{"compound": "InGa2AlO6", "space_group": "R3, no. 146", "system": "-0.75% biaxial strain in the (0001) plane", "method": "PBE", "a-axis lattice constant [angstrom]": 5.085, "unit cell dimension c [angstrom]": 13.84, "density ρ [g/cm^3]": 6.064, "average nearest-neighbor distance [angstrom]": 1.943, "min. Al–1NN distance [angstrom]": 1.882, "longest Al–X distance (X = first-shell neighbor) [angstrom]": 2.003}
{"compound": "MnZnS2", "space_group": "Cm, no. 8", "system": "+0.5% biaxial strain in the (001) plane", "method": "PBE", "a-axis lattice constant [angstrom]": 6.658, "b [angstrom]": 3.901, "unit cell dimension c [angstrom]": 6.753, "density ρ [g/cm^3]": 3.696, "average nearest-neighbor distance [angstrom]": 2.355, "min. Mn–1NN distance [angstrom]": 2.347}
{"compound": "Co16GeP5", "space_group": "P-1, no. 2", "method": "PBE", "a-axis lattice constant [angstrom]": 6.592, "b [angstrom]": 6.597, "unit cell dimension c [angstrom]": 6.691}
{"compound": "Na3Li2F5", "space_group": "R-3m, no. 166", "method": "PBEsol", "a-axis lattice constant [angstrom]": 3.094, "unit cell dimension c [angstrom]": 38.37, "density ρ [g/cm^3]": 2.786, "average nearest-neighbor distance [angstrom]": 2.168}
{"compound": "HfNbCrN3", "space_group": "P3m1, no. 156", "system": "-1% uniaxial strain along [0001]", "method": "PBEsol", "a-axis lattice constant [angstrom]": 3.102, "unit cell dimension c [angstrom]": 7.246, "density ρ [g/cm^3]": 10.05, "average nearest-neighbor distance [angstrom]": 2.134, "min. N–1NN distance [angstrom]": 2.051, "longest N–X distance (X = first-shell neighbor) [angstrom]": 2.211}
{"compound": "Cs2Ba3Sr3", "space_group": "R3m, no. 160", "system": "+2% uniaxial strain along [0001]", "method": "PBE", "a-axis lattice constant [angstrom]": 7.220, "unit cell dimension c [angstrom]": 36.19, "density ρ [g/cm^3]": 2.868, "average nearest-neighbor distance [angstrom]": 4.421, "min. Cs–1NN distance [angstrom]": 4.421, "longest Cs–X distance (X = first-shell neighbor) [angstrom]": 4.561}
{"compound": "gallium(III) phosphide (GaP)", "method": "PBE", "a-axis lattice constant [angstrom]": 5.506, "density ρ [g/cm^3]": 4.007, "average nearest-neighbor distance [angstrom]": 2.384, "experimental value": "a = 5.451 Å (powder X-ray diffraction), density 4138 kg/m³ (zincblende, 298 K)"}
{"compound": "PTeAsSe2", "system": "2D form", "method": "PBE", "a-axis lattice constant [angstrom]": 3.783, "b [angstrom]": 9.905, "average nearest-neighbor distance [angstrom]": 2.509, "thickness t measured between outermost atomic centres [angstrom]": 5.561}